Simulation summary

scandium aluminate (No. 8)
functional: MACE-MPA-0 (machine-learned potential)
volume: 11.4 Å³ per atom
expt.: ScAlO3 (Pnma): volume = 9.30 Å³/atom (diffraction)

AlBNAs (No. 187), at 3 GPa
functional: PBE+D3
volume: 14.3 Å³ per atom

Mg₂STe (No. 156)
functional: PBE
volume: 28.3 Å³ per atom

PbTiO₄ (No. 65), -1.2% biaxial strain in the (001) plane
functional: PET-MAD-S 1.6 (machine-learned potential)
volume: 12.0 Å³ per atom

Ru2IrNi2Al5 (P4mm), +2.25% biaxial strain in the (001) plane
functional: PBEsol
volume: 13.0 Å³ per atom

Zn₂NiO₃ (No. 164), -2% biaxial strain in the (0001) plane
functional: rigid-ion Morse (force field)
volume: 8.9 Å³ per atom

RhCuAl₄ (No. 65), at 15 GPa
functional: PBEsol
volume: 14.7 Å³ per atom

Mo₂S₃Se (No. 11), +0.5% uniaxial strain along [010]
functional: PBE+D3(BJ)
volume: 18.0 Å³ per atom

cubic cesium lead bromide (No. 221)
functional: PBEsol+D3
volume: 39.2 Å³ per atom
expt.: volume = 40.45 Å³/atom (diffraction)

Ga₆Al₂NAs₇ (No. 156)
functional: PBEsol
volume: 21.3 Å³ per atom

Co₃Ag₂Cu (No. 156), -1.6% biaxial strain in the (0001) plane
functional: PBE
volume: 13.2 Å³ per atom

Co₂PtPd (No. 65), +1% uniaxial strain along [001]
functional: EAM (force field)
volume: 13.0 Å³ per atom

Hf₄Sn₂SiGeO₁₆ (No. 47), +1% uniaxial strain along [010]
functional: PBE
volume: 11.9 Å³ per atom

MnSe (P63/mmc), +0.5% uniaxial strain along [0001]
functional: PET-OMat-S (machine-learned potential)
volume: 19.2 Å³ per atom
expt.: unstrained MnSe (P63mc): volume = 24.70 Å³/atom (diffraction)

KSrHfBiO₆ (No. 216), +2.25% biaxial strain in the (001) plane
functional: PET-OMAD-S (machine-learned potential)
volume: 14.6 Å³ per atom

Cu₂NiSn (No. 38)
functional: PBEsol
volume: 13.3 Å³ per atom
expt.: Cu2NiSn (Fm-3m): volume = 13.26 Å³/atom (diffraction)

3R-molybdenum ditelluride, at 1 GPa
functional: rev-vdW-DF2
volume: 25.1 Å³ per atom
expt.: MoTe2 (P63/mmc) at ambient pressure: volume = 24.96 Å³/atom (diffraction)

Hf4TiGeSi2O16 (P-4m2)
functional: LDA
volume: 11.0 Å³ per atom

NbW₂Re (No. 99)
functional: PBEsol
volume: 15.8 Å³ per atom

TaAl (No. 221)
functional: EAM (force field)
volume: 18.1 Å³ per atom

cubic lanthanum aluminate (No. 221), +2% uniaxial strain along [110]
functional: PBE
volume: 11.2 Å³ per atom
expt.: unstrained LaAlO3 (Pm-3m): volume = 11.08 Å³/atom (diffraction)

CdHgSSe (No. 156)
functional: Stillinger-Weber (force field)
volume: 26.4 Å³ per atom

CdHgZn3Te5 (Cm), Cm order with 67% unlike pairs
functional: PET-OMAD-S (machine-learned potential)
volume: 30.4 Å³ per atom

TiVSi₄ (No. 38), +3.6% biaxial strain in the (001) plane
functional: PBEsol
volume: 13.9 Å³ per atom